Simulation summary

HSE06 hybrid DFT gives V substituting for S (4-fold site) in MgS2O7 in P-1 (1 in 8) a calculated largest eigenvalue gap in the neighborhood of the Fermi level of 2.854 eV, a calculated energy gap between occupied and unoccupied states of 2.358 eV, a cell spin magnetic moment of 1 μB and a maximum atom-resolved spin moment of 0.756 μB.
r2SCAN meta-GGA predicts that RbNa2H3 in Immm has a calculated Eg of 3.6 eV.
HSE06 hybrid DFT predicts that CsAuTe in Pmma has a lattice parameter a of 6.338 Å, a b lattice parameter of 5.432 Å and a lattice constant c of 7.363 Å. Measurements on CsAuTe (Pmma) find a = 6.211, b = 5.327, c = 7.172 Å (diffraction, on the paper's own axes).
rMS-RPBEl gives CoPdNi₂ in No. 119 an average DOS within approximately ±0.2 eV of the Fermi level of 0.969 states/eV per atom, a mean magnitude of the group velocity on the Fermi surface of 2.772 10⁵ m/s, a spin polarization near the Fermi level of -69.76 % and a maximum atom-resolved spin moment of 1.914 μB.
HSE06 hybrid DFT gives a Cd substitutional on Mg (next to 1 Ca and 11 Mg) in CaMg₈ in No. 139 (substitution level 1/24) an average DOS within approximately ±0.4 eV of the Fermi level of 0.413 states/eV per atom.
DFT-LDA gives the (100) surface of In2AlSb3 in Pmmn (7.5 Å film) a calculated Eg of 0.0 eV.
N12 gives neutral antisite Fe on the Mn sublattice (8-fold site) in Mn₅FeNi₄ in No. 83 (vs. pure elements, 30 atoms/cell) (remark: doubtful: it includes the strain energy of another functional's geometry) an E_f of 0.3 eV.
rVV10 gives VPd₂Ag in No. 123 (remark: doubtful: it includes the strain energy of another functional's geometry) an E_f of -0.1 eV atom⁻¹.
vdW-DF2 gives a Si substitutional on Al in Cr₅Al in No. 65 (substitution level 1/4) (remark: doubtful: the moment doesn't fit the electron count, so bands are partly filled on this k-mesh) a calculated energy gap between occupied and unoccupied states of 0.000 eV.
PET-OMat-S (machine-learned potential) gives VPt₅Ni₆ in No. 71 a bulk modulus of 216 GPa.
HSE06 hybrid DFT predicts that Hg substituting for In in Pd2ZnIn in P4/mmm (1 in 8) has a substitution energy of 0.5 eV.
r2SCAN meta-GGA gives LaCoBN (1 0 0) in No. 129 (5.5 Å slab) an average DOS within approximately ±0.2 eV of the Fermi level of 0.340 states/eV per atom.
BEEF-vdW predicts that a Sn substitutional on As in BaZrAs₂O₈ in No. 12 (substitution level 1/8) (remark: doubtful: it includes the strain energy of another functional's geometry) has a substitution energy of 2.0 eV.
GGA-PBEsol predicts that a Sb substitutional on Se (site 2 of 3) in Cd₅Zn₂Se₃Te₄ in No. 160 (substitution level 1/9) has a calculated largest eigenvalue gap in the neighborhood of the Fermi level of 0.282 eV and a calculated energy gap between occupied and unoccupied states of 0.000 eV.
HSE12s predicts that Ru substituting for Ir in VIr3 in Pm-3m (1 in 24) has an average DOS within approximately ±0.4 eV of the Fermi level of 0.349 states/eV per atom.
HSE06 hybrid DFT predicts that a Cl substitutional on Te in Pb₃SeTe₂ in No. 71 (with 10% chlorine) has a calculated energy gap between occupied and unoccupied states of 0.000 eV.